Computed values

tetragonal ordered Ga0.5Al0.5P (space group #115) was studied in r2SCAN, where its volume per atom equals 20.6 Å^3/atom.
cubic CrTe2 (space group #205) (no spin) was studied in LAK, where its volume per atom equals 24.4 Å^3/atom.
Within PBE, trigonal HfZrTiN3 (space group #156) (-1% uniaxial strain along [0001]) is found to have a volume per atom of 11.1 Å^3/atom.
Within PBEsol, tetragonal TiAl (space group #129) is found to have a volume per atom of 16.2 Å^3/atom.
rhombohedral MnTiO3 (space group #161) (at 2 GPa) was studied in rigid-ion Morse (force field), where its volume per atom equals 10.6 Å^3/atom. When MnTiO3 (R-3) at ambient pressure is measured, the volume is 10.89 Å³/atom (diffraction).
Ir3Ge7-type Mo3Sb7 was studied in PET-OMAD-S (machine-learned potential), where its volume per atom equals 21.5 Å^3/atom.
monoclinic GeSi2 (space group #15) (-1.2% biaxial strain in the (001) plane) was studied in PBE, where its volume per atom equals 21.1 Å^3/atom.
Within PBEsol, CuPt-ordered GaSb0.5As0.5 is found to have a volume per atom of 25.6 Å^3/atom.
trigonal ordered Hg0.5Zn0.5Se (space group #156) was studied in Stillinger-Weber (force field), where its volume per atom equals 25.3 Å^3/atom.
Within PBE, trigonal ordered Mg0.25Zn0.75O (space group #156) (-1% biaxial strain in the (0001) plane) is found to have a volume per atom of 12.2 Å^3/atom.
Within PET-MAD-S 1.6 (machine-learned potential), cubic Ba3WS6 (space group #225) (at 4.5 GPa) is found to have a volume per atom of 27.0 Å^3/atom.
3C-SiC was studied in optB88-vdW, where its volume per atom equals 10.7 Å^3/atom. Experimentally, SiC (F-43m) has a volume of 10.35 Å³/atom (diffraction).